Calculations on Ga7PdSr2 (P-4m2, no. 115) with r²SCAN yield an imaginary part of the dielectric constant due to interband transitions at 0.5 eV of 52, an imaginary part of the dielectric constant due to interband transitions at 0.75 eV of 45, an imaginary part of the dielectric constant due to interband transitions at 1 eV of 23, an imaginary part of the dielectric constant due to interband transitions at 1.25 eV of 19, an imaginary part of the dielectric constant due to interband transitions at 1.5 eV of 16 and an imaginary part of the dielectric constant due to interband transitions at 2 eV of 26.
With r2SCAN shifted to the HSE06 gap, we obtain for Ti2CrNa2Se6 (P-1, no. 2) a calculated onset–gap separation (E_onset − E_gap) of 0.16 eV, a direct absorption onset at α = 10 μm⁻¹ of 1.65 eV, a direct-transition absorption coefficient α(589 nm) of 18 per μm and a limiting efficiency of a 0.5-micrometre-thick solar cell based on the direct absorption spectrum of 28.4 %.
With r2SCAN+rVV10, we obtain for TlGa2Cl8 (C2/m) a calculated direct gap Eg^dir of 0.40 eV and a calculated electronic band gap Eg with SOC included of 0.35 eV.
With HSE, we obtain for Cd2GeS4 (I-42m, no. 121) a calculated direct gap Eg^dir of 3.27 eV and a calculated electronic band gap Eg with SOC included of 3.11 eV.
With r2SCAN+rVV10, we obtain for LaCeH2Cl4 (P-6m2) a La 5d orbital occupancy per atom of 1.6, a La 4f orbital occupancy per atom of 0.2, a DOS-weighted average of E − E_VBM over occupied La 4f states of -3.38 eV, a Ce 5d orbital occupancy per atom of 1.7, a Ce 4f orbital occupancy per atom of 1.2 and a DOS-weighted average of E − E_VBM over occupied Ce 4f states of -0.30 eV.
With r²SCAN, we obtain for BiOSe (I4/mmm, no. 139) a me* of 0.30 m0.
With r2SCAN+rVV10, we obtain for BiCu3 (P-3m1, no. 164) a ΔEf of 0.11 eV atom⁻¹.
With r²SCAN, we obtain for RhY2B6 (Pbam, no. 55) an imaginary part of the dielectric constant due to interband transitions at 3 eV of 14 and an imaginary part of the dielectric constant due to interband transitions at 5 eV of 8.4.
With r²SCAN, we obtain for PtHfCa (P4/nmm, no. 129) a small-sphere absorption in water over the 400–700 nm range of 23 μm²/μm³ and a small-sphere absorption in water over the 700–1350 nm range of 8.9 μm²/μm³.
Calculations on AgSbAsO6 (C2/c, no. 15) with r²SCAN yield an elastic stiffness C46 of -4.4 GPa.
With r²SCAN, we obtain for Al7Ni3 (Im-3m, no. 229) a mean Ni Bader volume of 26.5 Å3 and a mean Al Bader volume of 9.1 Å3.
With r2SCAN+rVV10 shifted to the HSE06 gap, we obtain for YCe2Na3Se6 (C2/m, no. 12) a refractive index along c* at a wavelength of 589 nm of 2.14, an a-axis refractive index at 589 nm of 2.26 and a refractive index n along [010] at λ = 589 nm of 2.26.
Calculations on Fe6Sr4O13 (Iba2, no. 45) with r2SCAN+U yield a magnetic moment of 0.00 μ_B/atom.
Calculations on germanium monoarsenide (R-3m, no. 166) with r2SCAN+rVV10 yield a calculated Eg of 0.00 eV. Experiment gives GeAs (monoclinic layered, C2/m) a band gap of 0.8 eV (single crystal, 77 K, scanning tunnelling spectroscopy).
Calculations on C32H28MnO10 (P-1, no. 2) with r2SCAN+rVV10 yield a mean Mn Bader volume of 9.9 Å3, a mean H Bader volume of 6.1 Å3, a mean C Bader volume of 9.8 Å3 and a mean O Bader volume of 15.1 Å3.
With r²SCAN, we obtain for Al3NbTi3 (P6_3/m, no. 176) a Ti 3d partial density of states at the Fermi level per eV per Ti atom of 0.65, a Nb 4d partial density of states at the Fermi level per eV per Nb atom of 0.51 and an Al 3p partial density of states at the Fermi level per eV per Al atom of 0.12.
Calculations on Mn5Cr3Ti4 (Amm2, no. 38) with r²SCAN yield a Fermi-level density of states of 0.63 per eV per atom.
With r²SCAN, we obtain for AgGaAl6 (P4/mmm) a ΔEf of 0.13 eV atom⁻¹.
Calculations on W6Fe6C (Fd-3m) with r²SCAN yield a W-site Vzz of 9.87 ×10²¹ V/m², a W-site field-gradient asymmetry parameter of 0.29 and a C-site Vzz of 0.00 ×10²¹ V/m².
With r2SCAN+rVV10, we obtain for ordered Sr0.25Ca0.75Te (Cmmm, no. 65) a mean Bader charge on strontium atoms of 1.47 e, a mean Bader charge on calcium atoms of 1.48 e and a mean Bader charge on tellurium atoms of -1.48 e.
With r²SCAN, we obtain for Ti2VCu (P4/mmm) a maximum ρλ over the transport axes of 23.0 ×10⁻¹⁶ Ω m² and a spin polarisation of the current of -8 %.
Calculations on Rb3KBe2F8 (P-3m1) with r²SCAN yield an in-plane electron effective mass m*ab of 0.53 m0 and an effective electron mass in the c direction of 0.55 m0.
With r²SCAN, we obtain for Ni2ErGe2 (I4/mmm, no. 139) a volume of 15.6 Å³/atom.
Calculations on Ga2Te2S (Cc, no. 9) with r2SCAN+rVV10 yield a ΔEf of -0.47 eV atom⁻¹.